KNaLi4Ag2I8 (space group Cm) by PBEsol → bulk modulus B0 16 GPa
Co5Pd (space group P4/mmm), (110) facet, 3.6 Å thick film by r²SCAN+SOC (remark: doubtful: it includes the strain energy of another functional's geometry) → specific surface energy 2.16 J/m2
V2SiN2S2 (space group P-6m2) by r²SCAN → ΔEf -0.99 eV atom⁻¹
Pd3Au4Cu (space group C2/m), (010) facet, 10.0 Å thick film by HSE06 → calculated band gap 0.00 eV
GeAs2Te4 (space group R-3m), sheet, 2 layers by r²SCAN → directional harmonic mean hole mass ⟨1/mh*⟩⁻¹ 0.228 m₀
LaLu3Al4O12 (space group Im-3m) by r²SCAN → ΔEf -3.45 eV atom⁻¹
Cu3Au-type Pt3In, (311) facet, 3.6 Å thick film by SG4 (remark: doubtful: it includes the strain energy of another functional's geometry) → specific surface energy 1.82 J/m2
Ba4CaAg (space group P4/mmm), (110) surface, 11.6 Å film by WC → workfunction 0.88 eV
Ta3WMo2N4 (space group P4mm) by r²SCAN → density of states within about 0.4 eV of the Fermi energy 0.303 states/eV per atom
LaYCu2O4 (space group P-3m1), substitutional fluorine on the oxygen site (FO) (site 2 of 2), 1 of 16 replaced by r²SCAN → net spin magnetisation per cell 1 μB, maximum site-projected spin moment 0.205 μB
HfTa2Al2 (space group P4/mbm) by r²SCAN → unit-cell edge length a 7.172 angstrom, c-axis lattice parameter 3.424 angstrom, mass per unit volume 11.21 g/cm3, avg. NN distance rNN 2.640 angstrom, shortest interatomic distance d_min 2.502 angstrom
SrCa4Ag2 (space group P2_1/m) by r²SCAN+D4 → density of states within about 0.4 eV of the Fermi energy 0.810 states/eV per atom
La4Sb3Bi (space group I4/mmm) by r²SCAN → average volume per atom 35.7 Å^3/atom
CsRbCdHgSb2 (space group P3m1), neutral cadmium vacancy (VCd), 24-atom cell, μi = μi(pure element) by AM05 (remark: doubtful: it includes the strain energy of another functional's geometry) → formation energy 1.48 eV
Gd2CuS2Te2O14 (space group P-1), neutral oxygen vacancy (VO) (site 7 of 7), 42-atom simulation cell by HSE06 (remark: doubtful) → calculated widest DOS gap near the Fermi level EF 3.846 eV
Sr2NbO4 (space group I4/mmm) by HSE06 → density of states within about 0.4 eV of the Fermi energy 0.306 states/eV per atom
Ta3Cr (space group P4/mmm), (110) facet, 6.7 Å thick film by MS0 (remark: doubtful: it includes the strain energy of another functional's geometry) → specific surface energy 2.82 J/m2
Pd3Se2 (space group Cmcm), substitutional chlorine on the selenium site (ClSe) (8-fold site), 1 of 12 replaced by r²SCAN → density of states within about 0.4 eV of the Fermi energy 0.566 states/eV per atom
VRu2Zn (space group P4/mmm) by r²SCAN → unit-cell edge length a 2.991 angstrom, c-axis lattice parameter 5.949 angstrom
ScHfSn, (100)-oriented film, ~8 Å slab cut parallel to {110} of the tetragonal parent structure, with Lu occupying the outermost Sc sites by PBEsol → workfunction 3.84 eV
ZrTa2C3 (space group C2/c) by r²SCAN → ΔEf -0.87 eV atom⁻¹
CoRhF6 (space group R-3), (11-20) facet, 12.4 Å thick film by r²SCAN+rVV10 → IP 7.74 eV
La2Ir4InGa3 (space group P-4m2), substitutional thallium on the indium site (TlIn), 1 of 4 replaced by HISS → density of states within about 0.4 eV of the Fermi energy 0.331 states/eV per atom
VW3 (space group Fm-3m) by r²SCAN → density of states within about 0.4 eV of the Fermi energy 0.431 states/eV per atom
AgCu9 (space group Cmmm), neutral silver vacancy (VAg), 50-site supercell, μ_Cu at the Cu-rich limit by r²SCAN → formation energy 1.39 eV
ordered PtSe0.25S0.75 (space group Pm-3m) by SevenNet-l3i5 (machine-learned potential) (remark: doubtful: the cell and its end members may not have kept one structure) → alloy formation enthalpy from the Fm-3m parent compounds PtS and PtSe 10.99 meV atom⁻¹
PuB2C (space group R-3m) by HSE06 → calculated band gap 0.00 eV; vs measured: band gap 0 eV (a metal, no gap)
SrTiO3 (space group Imma), substitutional nickel on the titanium site (NiTi), 1 of 6 replaced by r²SCAN → unit-cell edge length a 5.487 angstrom, unit cell dimension b 7.758 angstrom, c-axis lattice parameter 5.488 angstrom, mean dopant-site bond length (CN = 6) 1.893 angstrom, atomic volume change ΔΩ/Ω0 -1.985 %
Mo2SeTe3 (space group P2/m), P substituting for Se, 1 in 4 by r²SCAN+rVV10 → unit-cell edge length a 6.033 angstrom, unit cell dimension b 3.497 angstrom, c-axis lattice parameter 13.79 angstrom, mean dopant-site bond length (CN = 3) 2.395 angstrom, atomic volume change ΔΩ/Ω0 -1.399 %
CoAgAl2 (space group Fm-3m) by PBEsol → density of states within about 0.4 eV of the Fermi energy 0.571 states/eV per atom
Hf3N2O3 (space group Cmc2_1), neutral nitrogen vacancy (VN) (3-fold site), 32-atom simulation cell by r²SCAN+D3(BJ)-ATM → calculated widest DOS gap near the Fermi level EF 1.479 eV, calculated energy of the lowest unoccupied state relative to the highest occupied state 0.359 eV
PdNi (space group P3m1), (11-20) surface, 7.9 Å film by SevenNet-l3i5 (machine-learned potential) → specific surface energy 1.59 J/m2